Calculated properties

PET-OMat-S (machine-learned potential) run on Ni2CoRu (R-3m, No. 166) (remark: without LO-TO splitting) finished: top zone-centre optical mode = 266 cm⁻¹
PBEsol run on 4H-Cu (remark: without LO-TO splitting) finished: top zone-centre optical mode = 265 cm⁻¹
optB88-vdW run on AgBa2Sb (Fm-3m, No. 225), +3% (001) biaxial strain (remark: without LO-TO splitting) finished: top zone-centre optical mode = 86 cm⁻¹
PET-OMAD-S (machine-learned potential) run on sulvanite TaCu3S4, in the unit cell of Cu3TaSe4 (remark: without LO-TO splitting) finished: top zone-centre optical mode = 414 cm⁻¹ [experimental value: TaCu3S4 (P-43m): highest zone-centre phonon 413 cm⁻¹ (nanostructure, Raman)]
SevenNet-0 (machine-learned potential) run on HfTi2BaO6 (I-42m, No. 121) (remark: without LO-TO splitting) finished: top zone-centre optical mode = 572 cm⁻¹
WC run on TiHfB4 (P6/mmm, No. 191) (remark: without LO-TO splitting) finished: top zone-centre optical mode = 880 cm⁻¹
LDA run on TiAl (P-6m2), -1% biaxial strain in the (0001) plane (remark: without LO-TO splitting) finished: top zone-centre optical mode = 354 cm⁻¹
PET-OMAD-S (machine-learned potential) run on Sb4N5 (I4/m) (remark: without LO-TO splitting) finished: top zone-centre optical mode = 448 cm⁻¹
PET-OMat-S (machine-learned potential) run on Cs2PbGeI6 (P4/mmm) (remark: without LO-TO splitting) finished: top zone-centre optical mode = 110 cm⁻¹
MACE-MPA-0+D3(BJ) (machine-learned potential) run on SnZnO2 (P4mm) (remark: without LO-TO splitting) finished: top zone-centre optical mode = 532 cm⁻¹
PET-OMat-S (machine-learned potential) run on ZnMgSeTe (Pmm2, No. 25), +1.5% biaxial strain in (001), no Poisson relaxation (remark: without LO-TO splitting) finished: top zone-centre optical mode = 259 cm⁻¹
PET-MAD-S 1.6+D3(BJ) (machine-learned potential) run on Sb2Te3 (R-3m) (remark: without LO-TO splitting) finished: top zone-centre optical mode = 180 cm⁻¹ [experimental value: highest zone-centre phonon 165 cm⁻¹ (rhombohedral, Raman spectroscopy)]
PBEsol run on SnMg4N4 (P-43m, No. 215) (remark: without LO-TO splitting) finished: top zone-centre optical mode = 607 cm⁻¹
PET-OMAD-S (machine-learned potential) run on TiWO4 (Cmmm, No. 65) (remark: without LO-TO splitting) finished: top zone-centre optical mode = 695 cm⁻¹
PBEsol run on AlGaCO (P3m1, No. 156), uniaxial [0001] strain of +3.6%, laterally clamped (remark: without LO-TO splitting) finished: top zone-centre optical mode = 645 cm⁻¹
PBEsol run on MgKH3 (Pm-3m, No. 221), +1.5% biaxial strain in (001), no Poisson relaxation (remark: without LO-TO splitting) finished: top zone-centre optical mode = 1217 cm⁻¹